Calculated properties

Formula  Space group  Case  Theory  Remark  Result  experimental value
monoclinic InSnAu4Sb2Bi4  Pm, no. 6  -  HSEsol  -  volume 26.4 A^3/atom  -
La3Al2O7  I4/mmm  Sn substituting for Al, 1 in 8  BEEF-vdW  doubtful: it includes the strain energy of another functional's geometry  substitutional energy 6.97 eV  -
trigonal Bi2NdLi3(11-20) surface  P-3m1, no. 164  4.7 Å slab  PBEsol  -  magnetic moment 0.53 μB per atom  -
orthorhombic GaInS3  Cmc21, no. 36  two-dimensional structure, 1-layer slab  HLE17  -  calculated minimum direct energy gap 2.617 eV  bulk GaInS3 (P61): band gap 2.73 eV (imaging spectroscopic ellipsometry)
TiIrAl2  I-4m2  (100) surface, 9.7 Å film  PBEsol  -  DOS within ~0.2 eV of E_F 0.627 states/eV per atom  -
tetragonal PdBaGe3(100) surface  I4mm, no. 107  6.8 Å slab  r2SCAN+SOC  -  surface formation energy 0.75 J/m^2  -
tetragonal Ti5ZrC6  P4/mmm, no. 123  B_C defect (site 3 of 4), 1 of 24 replaced  HSE06  -  DOS within ~0.4 eV of E_F 0.115 states/eV per atom  -
D019 WCo3  P63/mmc  Mg substituting for Co, 1 in 18  HISS  -  total magnetization of the cell 29.26 Bohr magnetons; maximum local spin moment 2.075 Bohr magnetons  -
hexagonal Cd3SSeTe(10-10) surface  P63mc, no. 186  11.3 Å slab  PBEsol  -  ionisation energy 5.23 eV  -
tetragonal Mn4V5Ti  P4/mmm, no. 123  -  PBEsol  -  B_0 230 GPa  -
monoclinic In4Al2N4SbP  Cm, no. 8  -  MACE-MPA-0 (machine-learned potential)  -  G_H 31.46 GPa; E_Hill 84.92 GPa; largest normal-mode wavenumber at the simulation cell's Brillouin-zone center 649.8 cm^-1; formation energy referenced to the Imm2 phases of AlIn2N2P and AlIn2N2Sb 22.91 meV/atom; ν_VRH 0.349; polycrystalline longitudinal sound velocity 4.945 km s⁻¹  -
Ta2Ru  P4/mmm  (110) surface, 9.0 Å film  r²SCAN  -  mean nearest-neighbor separation 2.678 Å; slab thickness d between the centres of the outermost atoms 6.904 Å; shortest nearest-neighbor distance 2.552 Å  -
TiRuSi  Pnma  (010) surface, 7.9 Å film  HSE06  doubtful: it includes the strain energy of another functional's geometry  surface formation energy 2.87 J/m^2  -
InSbSe  -  Pb_Sb defect (site 2 of 2) in a sheet, 1 of 12 replaced  r2SCAN+rVV10  doubtful  electron affinity 4.82 eV  -
monoclinic lanthanum vanadate  -  Ta_V defect, 1 of 4 replaced  HSE06  -  a 6.798 Å; b-axis length 7.324 Å; c-axis lattice parameter 8.267 Å; average distance from the dopant site to its 4 nearest neighbors 1.856 Å; atomic volume change ΔΩ/Ω_0 1.875 %  -
orthorhombic Ag3Pd5(110) surface  Fmmm, no. 69  11.4 Å slab  r2SCAN+SOC  doubtful: it includes the strain energy of another functional's geometry  surface formation energy 1.28 J/m^2  -
TlO3Cl  R3m  (11-20) surface, 6.0 Å film  LDA  -  surface formation energy 0.32 J/m^2  -
trigonal Al6Cu2CoRu(11-20) surface  P3m1, no. 156  8.2 Å slab  WC  -  DOS within ~0.2 eV of E_F 0.479 states/eV per atom  -
orthorhombic titanium monoboride(110) surface  Pnma, no. 62  8.1 Å slab  MACE-MPA-0 (machine-learned potential)  -  surface formation energy 3.21 J/m^2  -
tetragonal Sn2Ru  I4/mcm, no. 140  Cd_Ru defect, 1 of 8 replaced  mBEEF  -  DOS within ~0.4 eV of E_F 0.483 states/eV per atom  -
tetragonal Cu2PtCo  P4mm, no. 99  -  MACE-MPA-0 (machine-learned potential)  -  E_f -0.01 eV atom⁻¹  -
cubic NiMo3  Pm-3n, no. 223  Pd_Ni defect, 1 of 8 replaced  r²SCAN  -  substitutional energy 0.20 eV  -
monoclinic Ga5In2As6Sb  Cm, no. 8  -  r2SCANh  -  calculated maximum bandgap in the neighbourhood of the Fermi energy 0.419 eV; calculated HOMO-LUMO gap 0.419 eV  -
Sn2TiO4  P42/mbc  Ca substituting for Sn, 1 in 8  PBEsol  -  calculated maximum bandgap in the neighbourhood of the Fermi energy 0.833 eV; calculated HOMO-LUMO gap 0.833 eV  Sn2TiO4 (P42/mbc): optical gap 1.5 eV (roughly, the onset of the photovoltage, at an unstated temperature, by surface photovoltage spectroscopy, on a powder)